{"formula": "triclinic SbNbO4", "sg": "P-1, no. 2", "xc": "DFT-LDA", "remark": "doubtful: it includes the strain energy of another functional's geometry", "E_form [eV atom⁻¹]": -2.46}
{"formula": "monoclinic ordered Hf0.5Ti0.5Si", "sg": "P21/m, no. 11", "case": "+2% uniaxial strain along [010]", "xc": "DFT-LDA", "volume [Å³ per atom]": 15.5}
{"formula": "monoclinic HgCoV3O10", "sg": "C2/m, no. 12", "xc": "PBE+U", "total magnetic moment per atom [μB/atom]": 0.27}
{"formula": "tetragonal LaMnAsBi", "sg": "I4/mmm, no. 139", "xc": "PET-OMat-S (machine-learned potential)", "c44 [GPa]": 38.49, "νH": 0.234, "polycrystalline longitudinal sound velocity [km/s]": 3.765, "transverse acoustic velocity vT in polycrystalline form [km/s]": 2.219, "Debye temperature derived from elastic moduli [K]": 250.2}
{"formula": "ZnCdSe2", "sg": "P3m1", "xc": "DFT (PBE)", "volume [Å³ per atom]": 26.6}
{"formula": "Ga4SeS3", "sg": "P3m1", "xc": "PBE+D3(BJ)", "remark": "without LO-TO splitting", "top zone-centre optical mode [cm^-1]": 350}
{"formula": "monoclinic Hf2SiN4", "sg": "Cc, no. 9", "xc": "PET-OMat-S (machine-learned potential)", "bulk modulus B0 [GPa]": 158}
{"formula": "monoclinic YGaAlN3", "sg": "Cm, no. 8", "case": "+1.5% uniaxial strain along [100]", "xc": "mBJ", "calculated band gap [eV]": 3.50}
{"formula": "trigonal ordered W0.5Mo0.5S2", "sg": "P-3m1, no. 164", "case": "-3% biaxial strain in the (0001) plane, other dimensions held", "xc": "PBE0@PBE", "calculated min. direct gap [eV]": 3.333, "experiment": "unstrained W0.5Mo0.5S2 (alloy, P63/mmc): smallest direct gap 1.85 eV (photoluminescence)"}
{"formula": "BiSbTe3", "case": "2D form", "xc": "DFT-LDA", "VBM depth below vacuum [eV]": 5.31}
{"formula": "tetragonal ordered Ge0.5Si2.5N4", "sg": "I-4, no. 82", "case": "+3% biaxial strain in the (001) plane", "xc": "PBE+D3", "calculated band gap [eV]": 3.40}
{"formula": "tetragonal ThCu2Sn2", "sg": "P4/nmm, no. 129", "case": "+2% biaxial strain in the (001) plane", "xc": "r2SCAN+SOC", "remark": "doubtful", "density of electronic states g(E) within roughly 0.2 eV on either side of the Fermi level [states/eV per atom]": 0.312}